First-principles data

Task: estimate the GGA-PBEsol result for neutral antisite Sb on the Ga sublattice (Sb_Ga) in ordered In₀.₅Ga₀.₅P₀.₇₅Sb₀.₂₅ (Cmm2) (32-atom cell).
Answer: computed largest energy gap near the Fermi level 0.304 eV and computed energy gap between occupied and unoccupied states 0.304 eV

Task: estimate the GGA-PBEsol result for ordered Mg₀.₅Zn₀.₅S₀.₇₅Se₀.₂₅ (P3m1).
Answer: computed largest energy gap near the Fermi level 1.790 eV and computed energy gap between occupied and unoccupied states 1.790 eV

Q: What does r²SCAN give for a Si-on-P substitution (Si_P) in ordered In₀.₅Ga₀.₅P₀.₅As₀.₅ (R3m) (1 in 7)?
A: The computed largest energy gap near the Fermi level is 0.578 eV and the computed energy gap between occupied and unoccupied states is 0.000 eV.

As measured, TiO2 (phase not stated) has a band gap of 3.2 eV (pure).
Task: estimate the DFT-LDA result for titanium dioxide (I4/mmm).
Answer: computed largest energy gap near the Fermi level 1.490 eV and computed energy gap between occupied and unoccupied states 1.490 eV

Measurements on Ga0.75Al0.25N (alloy) find an optical gap of 4.2 eV (film, nanostructure, 10 K, approximate absorption edge, waveguide layer in GaN quantum dot heterostructure, photoluminescence excitation).
Task: estimate the SCAN result for ordered Ga₀.₇₅Al₀.₂₅N (P4̄3m).
Answer: computed largest energy gap near the Fermi level 2.740 eV and computed energy gap between occupied and unoccupied states 2.740 eV

Q: What does HSE06@PBE give for InGaAlN3 (P3m1)?
A: The computed largest energy gap near the Fermi level is 1.555 eV and the computed energy gap between occupied and unoccupied states is 1.555 eV.

Q: What does HSE06@PBE give for ordered Ga₀.₅Al₀.₅As₀.₅Sb₀.₅ (R3m)?
A: The computed largest energy gap near the Fermi level is 0.818 eV and the computed energy gap between occupied and unoccupied states is 0.818 eV.

Measurements on undoped InGaO3 (β-Ga2O3 type, C2/m) find a band gap of 3.3 eV (approximate).
Task: estimate the PBE0@PBE result for a neutral In-on-Ga antisite in InGaO3 (P63/mmc) (30-atom cell).
Answer: computed largest energy gap near the Fermi level 3.639 eV and computed energy gap between occupied and unoccupied states 3.639 eV

In the lab, Mg0.5Zn0.5O (alloy) shows a band gap of 4.5 eV (film, metastable solid solution).
Q: What does HSE give for ordered Mg₀.₅Zn₀.₅O (P4̄m2)?
A: The computed largest energy gap near the Fermi level is 3.564 eV and the computed energy gap between occupied and unoccupied states is 3.564 eV.

Q: What does HSE06@PBE give for neutral antisite P on the Al sublattice (P_Al) (site 2 of 3) in ordered Ga₀.₄Al₀.₆P₀.₈As₀.₂ (Cm) (30-atom cell)?
A: The computed largest energy gap near the Fermi level is 1.190 eV and the computed energy gap between occupied and unoccupied states is 0.523 eV.

Task: estimate the HSE06@PBE result for a neutral O interstitial in In3P2As (I-4m2) (30-atom cell).
Answer: computed largest energy gap near the Fermi level 0.752 eV and computed energy gap between occupied and unoccupied states 0.752 eV

When undoped GeTe (distorted rock salt, R3m) is measured, the band gap is 0.6 eV.
Task: estimate the DFT-LDA result for Bi substituting for Te in alpha-GeTe (R3m) (1 in 16) (remark: doubtful).
Answer: computed largest energy gap near the Fermi level 0.569 eV and computed energy gap between occupied and unoccupied states 0.000 eV

When undoped Li2PbGeS4 (tetragonal, I-42m) is measured, the band gap is 2.41 eV.
Q: What does AM05 give for Ga substituting for Ge in Li2PbGeS4 (I-42m) (1 in 4)?
A: The computed largest energy gap near the Fermi level is 2.166 eV and the computed energy gap between occupied and unoccupied states is 0.000 eV.

Task: estimate the r2SCAN+rVV10 result for a neutral Hf monovacancy (V_Hf) in ordered Hf₀.₅Zr₀.₅O₂ (P4̄m2) (24-atom cell).
Answer: computed largest energy gap near the Fermi level 2.839 eV and computed energy gap between occupied and unoccupied states 0.856 eV

Measurements on undoped HfO2 (monoclinic, P21/c) find a band gap of 5.8 eV.
Task: estimate the HSE result for neutral F at an interstitial site (Fᵢ) in monoclinic hafnium oxide (24-atom cell).
Answer: computed largest energy gap near the Fermi level 3.399 eV, computed energy gap between occupied and unoccupied states 2.304 eV, total spin magnetic moment of the cell 1 μ_B and largest local spin magnetic moment μ_spin 0.603 μ_B

Q: What does DFT-LDA give for ordered AsSbSe₁.₅Te₁.₅ (Cm)?
A: The computed largest energy gap near the Fermi level is 0.259 eV and the computed energy gap between occupied and unoccupied states is 0.259 eV.